Calculated properties

crystal & symmetry & case & functional & remark & result & measured \\
\hline
rhombohedral Sr2AuP & R-3m, No. 166 & - & r2SCAN+rVV10 & - & formation enthalpy -1.00 eV per atom & - \\
orthorhombic yttrium orthoferrite & Pnma, No. 62 & - & DFT (r2SCAN) & - & formation enthalpy -2.81 eV per atom & - \\
monoclinic Cu2ZnGeTe3S & Cm, No. 8 & - & HSE06 with spin-orbit coupling & - & Eg (HSE06+SOC) 0.37 eV; ΔSO (HSE06+SOC) 0.525 eV; HSE06 spin-splitting energy ΔE at the VBM 65 meV; linear spin-splitting coefficient at the valence band maximum (HSE06) 1.01 eV Å; HSE06 Rashba fraction of the VBM spin texture 90 %; uniaxial share of the spin texture around the valence band maximum, calculated with HSE06 50 % & - \\
orthorhombic Au2GeO3 & P2_12_12_1, No. 19 & (010) slab & DFT (r2SCAN) & perhaps lowered by a distortion & surface energy 0.60 J/m^2 & - \\
rhombohedral Sc4Pd3In & R-3m, No. 166 & (11-20) slab & BEEF-vdW, on RPBE's structures & - & H adsorption energy (BEEF-vdW) -0.58 eV; O adsorption energy (BEEF-vdW) -2.62 eV; E_ads(H) − E_ads(O) (BEEF-vdW) 2.03 eV & - \\
hexagonal SrPdAs & P6_3/mmc, No. 194 & - & DFT (r2SCAN) & - & bulk modulus 71 GPa & - \\
monoclinic Ge4(CO3)Br6·H2O & P2_1/m, No. 11 & - & hybrid DFT (HSE06) & - & calculated lowest direct bandgap 3.81 eV & - \\
orthorhombic MgVO3 & Cmcm, No. 63 & - & DFT (r2SCAN) & - & V/N 13.8 Å³/atom & MgVO3 (Cmmm): volume 13.88 Å³/atom (diffraction) \\
monoclinic Ir4Si5 & P2_1/m, No. 11 & - & r2SCAN+rVV10 & - & total magnetic moment per atom 0.00 μ_B/atom & - \\
tetragonal Ta2ZnGa2Al3 & P-4m2, No. 115 & - & DFT (r2SCAN) & −1.29 eV on another face & energy of nitrogen adsorption with the regularized-restored SCAN (r²SCAN) functional -2.18 eV & - \\
trigonal Li5Ga4 & P-3m1, No. 164 & - & r2SCAN+rVV10 & - & crystal elongation from the Wulff construction 1; ECS flatness 1.28; percentage of total facet area from the dominant form in the equilibrium morphology 23 %; Wulff-shape surface energy Σγ_hkl A_hkl/ΣA_hkl 0.88 J/m^2; 5 nm particle formation energy -0.260 eV per atom; equilibrium morphology sphericity 0.94 & - \\
MgAl2O4 & P21/c & (100) surface & DFT (r2SCAN) & - & ionization energy 5.67 eV & - \\
Ac2SnI2 & R-3m & - & hybrid DFT (HSE06) & - & calculated E_gap 0.78 eV & - \\
tetragonal Hg2SiS4 & I-42m, No. 121 & - & r2SCAN+rVV10 & - & formation enthalpy -0.45 eV per atom & - \\
triclinic Ga2Si2O7 & P-1, No. 2 & - & DFT (r2SCAN) & - & hydrogenic donor binding energy 121.7 meV; hydrogenic donor radius 7.7 Å; static dielectric constant for point-charge screening 7.9 & - \\
monoclinic MoGeAs & C2/m, No. 12 & (001) slab & DFT (r2SCAN) & - & WF 4.99 eV & - \\
Hf3FeSi3 & C2/m & (001) surface & DFT (r2SCAN) & - & WF 3.98 eV & - \\
orthorhombic InZr6N4 & Cmcm, No. 63 & - & DFT (r2SCAN) & - & G 95 GPa; Young's modulus E 243 GPa & - \\
monoclinic MgTi5N6 & C2/m, No. 12 & (10-1) slab, slab: large & BEEF-vdW, on RPBE's structures & - & BEEF-vdW adsorption energy of CO -0.52 eV & - \\
cubic ordered Ga0.75Al0.25P & P-43m, No. 215 & Si substituting for P & the study of a defect (r2SCAN, against HSE06's band edges) & - & E_form (mid-gap Fermi level, growth conditions favoring the defect) 0.71 eV & - \\
orthorhombic Bi2WO6 (BWO) & Aea2, No. 41 & neutral vacant O site & DFT (r2SCAN) & - & change in net magnetic moment per vacancy 0.00 Bohr magnetons & - \\
orthorhombic CsCuZrSe3 & Cmcm, No. 63 & (010) slab & DFT (r2SCAN) & - & ionization energy 1.57 eV & - \\
monoclinic In2Te3 (diindium tritelluride) & Cc, No. 9 & - & r2SCAN+rVV10 & - & V/N 36.1 Å³/atom & In2Te3 (F-43m): volume 35.18 Å³/atom (diffraction) \\
Li2HgSnTe4 & I-42m & - & HSE06+D3 & - & formation enthalpy -0.55 eV per atom & - \\
orthorhombic VO (vanadium monoxide) & Pmmn, No. 59 & - & hybrid DFT (HSE06) & - & calculated lowest direct bandgap 3.59 eV; D_calc 5.64 g cm⁻³; E_compound − E_competing phases -39 meV per atom & VO (rock-salt, Fm-3m): density 5.758 g/cm³ (287 K) \\
rhombohedral Zn2ScSbO6 & R3, No. 146 & - & hybrid DFT (HSE06) & - & calculated E_gap 4.14 eV & - \\
A15 Nb3Sn & Pm-3n & (111) surface & DFT (r2SCAN) & - & WF 3.93 eV & - \\
NaAg8Al4 & I4/mmm & (111) surface & DFT (r2SCAN) & - & surface energy 0.99 J/m^2 & - \\
orthorhombic Ca3Bi2O & Pbam, No. 55 & - & r2SCAN+rVV10 & - & D_calc 5.81 g cm⁻³; E_compound − E_competing phases 124 meV per atom; atomisation energy per atom 4.04 eV per atom; DOS at the Fermi level 0.24 per eV per atom & - \\
AgSi31 & Cm & - & DFT (r2SCAN) & - & V/N 20.2 Å³/atom & - \\
monoclinic CrVSe3 & P2_1/m, No. 11 & - & r2SCAN+rVV10 & - & V/N 19.9 Å³/atom & - \\
LaMg6Ag4 & P-6m2 & (21-30) surface & DFT (r2SCAN) & - & surface energy 0.91 J/m^2 & - \\